Calculated properties

Within optPBE-vdW, ZnCuIr4Sn4 in C2/m, monoclinic is found to have a mean atomic volume of 19 Å3/atom.
Within DFT (PBEsol), Be2Zn3Se4Te in R3m, rhombohedral is found to have a hole eff. mass (directional harmonic avg.) of 0.326 m0.
Within DFT (r2SCAN), Y2SbO2 in I4/mmm is found to have an E_form of -3.0 eV/atom.
Within TM, Cd2Pb2PSb3 in C2 is found to have an E_form of 0.2 eV/atom.
Within DFT (r2SCAN), Ag2Rh3Zn in P4/mmm, tetragonal (cell parameters taken from Ag2Cu3Zn) is found to have a lowest optical phonon frequency at Γ (imaginary shown as negative) of 95.53 cm^-1.
Within DFT (PBEsol), IrIn2 in I4/mcm is found to have a ρ(300 K) of 18 micro-ohm cm.
Within DFT (r2SCAN), Zr2Au3 in P4/nmm, tetragonal is found to have a lowest optical phonon frequency at Γ (imaginary shown as negative) of 40.44 cm^-1.
Within DFT (PBEsol), TiTa2Mo in F-43m, cubic is found to have a mean atomic volume of 17 Å3/atom.
Mg2HgZnTe3Se in Pm, monoclinic was studied in hybrid DFT (HSE06), where its calculated band gap equals 1.6 eV.
SrCa5Se6 in C2/m, monoclinic was studied in DFT (r2SCAN), where its lowest optical phonon frequency at Γ (imaginary shown as negative) equals 100.7 cm^-1, its mean phonon thermal conductivity κph at a temperature of 300 K equals 8.043 W/(m·K) and its orientation-averaged phonon thermal conductivity at 300 K for isotopically pure material equals 8.413 W/(m·K).
MgNiTh2N4 in Pmm2 (+1.5% shear strain between [001] and [100]) was studied in r²SCAN+SOC, where its D(E) averaged from about 0.2 eV below to about 0.2 eV above EF equals 0.197 states/eV per atom, its E_strain equals 0.216 meV atom⁻¹ and its shear stress component equals 0.310 GPa.
Mo3Ir in Pm-3n (+1% uniaxial strain along [111]) was studied in DFT (PBEsol) (remark: without LO-TO splitting), where its top zone-centre optical mode equals 283 cm^-1.
Within hybrid DFT (HSE06), MgHgZn2S4 in R3m (remark: without LO-TO splitting) is found to have a top zone-centre optical mode of 380 cm^-1.
Sr3ZnN2O in P4/mmm was studied in hybrid DFT (HSE06), where its calculated minimum direct energy gap equals 1.887 eV.
Within DFT (PBEsol), K4SeS5 in Cm, monoclinic (remark: doubtful) is found to have an ε(0) of 9.
Within DFT (r2SCAN), Li2Be2PBi in P4mm, tetragonal is found to have a hole eff. mass (directional harmonic avg.) of 0.242 m0.
Within MACE-MPA-0 (machine-learned potential), TaAs in I41md (+3% shear strain between [001] and [110]) (remark: without LO-TO splitting) is found to have a top zone-centre optical mode of 259 cm^-1. Experimentally, unstrained TaAs (non-centrosymmetric body-centred tetragonal, I41md) has a highest zone-centre phonon of 260.9 cm⁻¹ (single crystal, 300 K, polarized Raman scattering).
Within B1WC, B4N3P in Cm, monoclinic (biaxial ε∥ = -0.5%, (001) plane) is found to have a calculated band gap of 1.8 eV.
Na3HgF6 in R3, rhombohedral (16 GPa) was studied in BLYP, where its mean atomic volume equals 12 Å3/atom.
NiAs-type TiSe in P63/mmc, hexagonal (biaxial ε∥ = -2%, (11-20) plane) was studied in hybrid DFT (HSE06), where its mean atomic volume equals 16 Å3/atom. Experimentally, unstrained TiSe (P63/mmc) has a volume of 17.06 Å³/atom (diffraction).
SrBa2PbTeSe3 in Pm, monoclinic was studied in hybrid DFT (HSE06), where its calculated band gap equals 2.8 eV.
Within r²SCAN+SOC, Ti2CGe in R3m, rhombohedral is found to have a mean atomic volume of 13 Å3/atom.
Within evGW@r²SCAN, CaAl2TiO6 in R3, rhombohedral is found to have a calculated minimum direct energy gap of 6.919 eV.
Within HSE06+D3(BJ), 1T-PtSe2 in P-3m1 (remark: doubtful: it relaxed to a cell whose proportions differ from the given one's by over 8%) is found to have a calculated band gap of 0.0 eV. As measured, PtSe2 (1T, P-3m1) has a band gap of 0.62 eV (film, bilayer, scanning tunneling spectroscopy).